Calculated properties

HfO2 [P42/nmc], +4.5% uniaxial strain along [001] by HSE06 -> mean lateral strain ε_lat -0.370 %
cubic perovskite potassium tantalum oxide by GW (G0W0 from PBE) -> calculated direct gap Eg,dir 4.120 eV; vs observed: smallest direct gap 4.35 eV (single crystal, spectroscopic ellipsometry)
MgCdZn2O4 [R3m] by r²SCAN+D3(BJ) -> heat of formation -1.8 eV atom⁻¹
ordered GaSe0.5S0.5 [P3m1, No. 156], uniaxial strain ε = +0.5% along [1-100] by r²SCAN+D4 -> E_strained − E_unstrained 0.184 meV/atom, σ (uniaxial, tension positive) 0.508 GPa
B3NP2 [Imm2, No. 44], uniaxial strain ε = -1.5% along [010] by LDA -> calculated E_gap 0.8 eV
NaBeAs [P-6m2, No. 187] by PET-OMat-S+D3(BJ) (machine-learned potential) -> heat of formation -0.4 eV atom⁻¹
tau-manganese aluminum [P4/mmm, No. 123], uniaxial strain ε = +0.5% along [100] by BEEF-vdW (remark: without LO-TO splitting) -> maximum zone-center phonon frequency (no LO-TO splitting) 330 cm-1
Ti2CoAl3 [R-3m, No. 166] by HSE06 -> bulk modulus B 146 GPa